{"compound": "trigonal WMoCAl", "space_group": "P3m1", "method": "DFT (r2SCAN)", "density of states within about 0.2 eV of the Fermi level [states/eV per atom]": 0.581, "mean Fermi velocity [10⁵ m/s]": 3.526, "Drude plasma energy (mean over directions) [eV]": 4.226, "Drude plasma energy (in the basal plane) [eV]": 4.756, "Drude plasma energy (along c) [eV]": 2.887, "resistivity times mean free path, ρλ (mean over directions) [10⁻¹⁶ Ω m²]": 11.34}
{"compound": "C54 TiSi2", "space_group": "Fddd", "system": "+0.75% uniaxial strain along [010]", "method": "DFT (r2SCAN)", "density of states within about 0.2 eV of the Fermi level [states/eV per atom]": 0.340, "Drude plasma energy (mean over directions) [eV]": 5.352, "resistivity times mean free path, ρλ (mean over directions) [10⁻¹⁶ Ω m²]": 12.15, "experimental value": "unstrained TiSi2 (Fddd): plasma energy 4.2 eV (Drude fit to optical constants)"}
{"compound": "L12 ScPd3", "method": "DFT (PBE)", "density of states within about 0.2 eV of the Fermi level [states/eV per atom]": 0.621, "mean Fermi velocity [10⁵ m/s]": 3.771}
{"compound": "kotulskite (PdTe)", "space_group": "P63/mmc", "method": "r2SCAN+rVV10", "density of states within about 0.2 eV of the Fermi level [states/eV per atom]": 0.483, "mean Fermi velocity [10⁵ m/s]": 5.914}
{"compound": "rhombohedral calcium nitride Ca2N", "space_group": "R-3m", "method": "DFT (PBE)", "density of states within about 0.2 eV of the Fermi level [states/eV per atom]": 0.288, "mean Fermi velocity [10⁵ m/s]": 4.825, "Drude plasma energy (mean over directions) [eV]": 2.747, "Drude plasma energy (in the basal plane) [eV]": 3.298, "Drude plasma energy (along c) [eV]": 0.938, "resistivity times mean free path, ρλ (mean over directions) [10⁻¹⁶ Ω m²]": 31.88, "experimental value": "plasma energy 2.78 eV (Drude-Lorentz fit to reflectivity)"}
{"compound": "HfNbGe2", "space_group": "P4/mmm", "method": "DFT (r2SCAN)", "density of states within about 0.2 eV of the Fermi level [states/eV per atom]": 0.558, "mean Fermi velocity [10⁵ m/s]": 4.488, "shear modulus (Hill average) [GPa]": 61.30, "Young's modulus (Hill average) [GPa]": 159.7, "elastic constant C11 [GPa]": 211.7, "elastic constant C12 [GPa]": 146.0}
{"compound": "hexagonal lead telluride PbTe", "space_group": "P-6m2", "method": "DFT (LDA)", "density of states within about 0.2 eV of the Fermi level [states/eV per atom]": 0.322, "mean Fermi velocity [10⁵ m/s]": 5.088}
{"compound": "cubic GeIn", "space_group": "Pm-3m", "method": "DFT (PBEsol)", "density of states within about 0.2 eV of the Fermi level [states/eV per atom]": 0.491, "mean Fermi velocity [10⁵ m/s]": 12.39, "Drude plasma energy (mean over directions) [eV]": 10.53, "resistivity times mean free path, ρλ (mean over directions) [10⁻¹⁶ Ω m²]": 6.192}